CoHF3 (P21/c) by r2SCAN+rVV10 => volume 10.2 Å³/atom
manganese aluminum tin oxide MnAl₁₅Sn₈O₃₂ (#1) by r²SCAN (remark: the magnetic order is undecided) => largest atomic moment 3.02 μB, magnetisation 0.06 T, lead of parallel spins over the best other order 0.0 meV per magnetic atom
cubic spinel ZnGa₂O₄ by HSE => theoretical band gap 4.40 eV
Ti2FeRu4RhB2 (P4/mbm), (110) surface by r²SCAN => surface energy 2.61 J/m2
cobalt nickel silicide CoNiSi₄ (#123), Clᵢ center by r²SCAN => volume that one added Cl atom takes up 24.8 Å³, change of the cell's net moment with one Cl atom added 0.00 μB
scandium hafnium nitride ScHf₂N₂ (#71), dilute-limit P incorporation by r²SCAN => heat of solution of P -1.36 eV, heat of solution of P at saturation 1.79 eV, change of volume by one atom of P 13.1 Å³
ordered Mg₀.₂₅Cd₀.₇₅O (#221) by HSE => theoretical band gap 1.32 eV
InAl2P3 (Cc), interstitial Fe by the study of a defect (r2SCAN, against HSE06's band edges) => defect's formation energy in mid-gap, under the growth that favours it 2.11 eV, interstitial's formation energy in mid-gap, from its element 1.96 eV
thallium niobium selenide Tl₂Nb₃Se₆ (#155) by r²SCAN => net moment 0.00 μB/atom
intermetallic ZrZnGa₂ (#123), (111) slab by the study of adsorption in HSE06+D4 (starting from r2SCAN's structures) => adsorption energy of H by HSE06+D4 -0.46 eV
LuCoAl (Amm2) by r²SCAN (remark: the magnetic order is undecided) => net moment 0.00 μB/atom
intermetallic Fe₈Ir (#139) by r²SCAN => energy of the cheapest swap of two unlike atoms -0.05 eV
wurtzite-derived ZnSiN₂ by DD-r2SCANH with spin-orbit coupling => excess of the least direct gap over the band gap by DD-r2SCANH 0.31 eV
scandium molybdenum boride ScMoB₄ (#191) by r²SCAN => shear modulus 220 GPa, Young's modulus 511 GPa
potassium lanthanum telluride KLa₂Te₃ (#164) by r2SCAN+rVV10 => bulk modulus 36 GPa
strontium yttrium scandium telluride SrYScTe₄ (#10), (001) slab by r²SCAN => surface energy 0.44 J/m2
α-ZrSi (Pnma), (001) surface by r²SCAN => work function 3.54 eV
Cd2ZnTe3 (Cc) by rev-vdW-DF2 => net moment 0.00 μB/atom
MgGeTeO₆ (#163) by r²SCAN => volume 10.8 Å³/atom
scandium cobalt carbide ScCoC₂ (#129) by r²SCAN => volume 10.0 Å³/atom
tetragonal SiS2 (I-42d) by r²SCAN => volume 22.4 Å³/atom; vs experiment: volume = 21.34 Å³/atom (diffraction)
intermetallic Ag₄₀Au₁₅Al (#1), dilute-limit Al incorporation by r²SCAN (remark: with the Al on Ag) => heat of solution of the dopant -0.41 eV, heat of solution of the dopant at saturation 0.34 eV, change of volume by one atom of the dopant -3.0 Å³, binding energy of the dopant with a vacancy 0.10 eV
intermetallic MnPtBe₂ (#225), neutral V_Mn center by r²SCAN => change of the net moment by a vacancy -4.36 μB
intermetallic Fe₅Pt₄ (#139), (301) slab, slab: large by RPBE => adsorption energy of H by RPBE -0.39 eV, adsorption energy of S by RPBE -1.58 eV, adsorption energy of H less that of S by RPBE 1.20 eV
spinel Cu₂GeO₄, (112) slab by r²SCAN (remark: on (112), next to Cu and O) => barrier to splitting adsorbed H2 in r2SCAN 0.60 eV, transition-state energy for splitting H2 in r2SCAN 0.51 eV
ordered PtSe₀.₂₅S₀.₇₅ (#115), face: (1 0 2), atoms: as cut by a search for surface states (r2SCAN) => theoretical part of the gap that surface states fill 0.23 eV, theoretical reach of filled surface states into the gap 0.23 eV, theoretical reach of empty surface states into the gap 0.00 eV
magnesium telluride MgTe (#216) by r²SCAN => volume 33.8 Å³/atom; vs experiment: MgTe (P63mc): volume = 33.00 Å³/atom (diffraction)
iron silicide Fe₄Si (#87), (121) slab by r²SCAN => work function 4.77 eV
TiGeSi (#63), (131) slab by r²SCAN => work function 4.45 eV
cerium copper germanide Ce₂CuGe₃ (#187) by r2SCAN+rVV10 => volume 21.6 Å³/atom
YCoGa (Pnma) by GGA-PBEsol => density 7.06 g/cm³, energy above competing phases -23 meV/atom, states at Fermi level 0.68 per eV per atom
ScHf3S6 (C2/m) by r2SCAN+rVV10 => shear modulus 56 GPa, Young's modulus 139 GPa